formula  symmetry  case  expt.  theory  result
HgIn$_2$Se$_4$ (mercury indium selenide)  I$\bar{4}$  geometry: r2SCAN-rVV10  band gap = 1.45 eV  HSE06 with spin-orbit coupling  calculated VBM–CBM gap 1.30 eV
rock-salt barium selenide  -  -  -  HSEsol  elastic constant C$_{33}$ 94.9 GPa; elastic constant C$_{44}$ 16.5 GPa; elastic constant C$_{66}$ 16.5 GPa
A15 Nb3Ge  Pm-3n  -  volume = 17.25 Å³/atom (diffraction)  optB86b-vdW  volume 16.9 A^3/atom
KEuSiS4  P21  -  -  revPBE  length of lattice vector a 6.725 angstrom; cell parameter along the b axis 6.867 angstrom; c-axis lattice parameter 8.949 angstrom; lattice angle β 106.44 degrees
ErVO$_4$ (erbium orthovanadate)  I4$_1$/amd  -  a = 7.06, c = 6.24 Å (ZrSiO4 type)  optB88-vdW  length of lattice vector a 7.095 angstrom; c-axis lattice parameter 6.269 angstrom
GaP (gallium phosphide)  -  -  C44 = 70.3 GPa (quoted from Yogurtcu et al. 1981)  OFR2  elastic constant C$_{33}$ 141 GPa; elastic constant C$_{44}$ 69.2 GPa; elastic constant C$_{66}$ 69.2 GPa
clinopyroxene calcium magnesium metasilicate  -  -  static permittivity = 8.3 (monoclinic C2/c, ceramic, at 8-12 GHz, corrected for porosity)  PBE0  static dielectric constant ε$_0$ 8.1
mixed-valence perovskite CsAuCl$_3$  -  geometry: r2SCAN-rVV10  -  DFT-HSE06  calculated VBM–CBM gap 0.98 eV